Sn2GeSe6 (space group C2/m), sheet, 1 layer
functional: PBEsol+D3
conduction band minimum below the vacuum level: 5.28 eV

trigonal IrPd₂Te₆ (space group P-31m, #162), (10-10) slab, film 18.5 angstroms in thickness
functional: vdW-DF2
remark: doubtful: it includes the strain energy of another functional's geometry
surface energy γ: 0.59 J/m2

Ba2WO5 (space group Pnma)
functional: HSE06
a: 7.445 Å
b: 5.732 Å
c lattice constant: 11.51 Å
observed: a = 7.383, b = 5.714, c = 11.47 Å (single crystal, single-crystal X-ray diffraction, on the paper's own axes)

tetragonal AgHg₂BSe₄ (space group I-4, #82), K(Ag), 1 of 4 replaced
functional: r²SCAN
substitution energy: -0.93 eV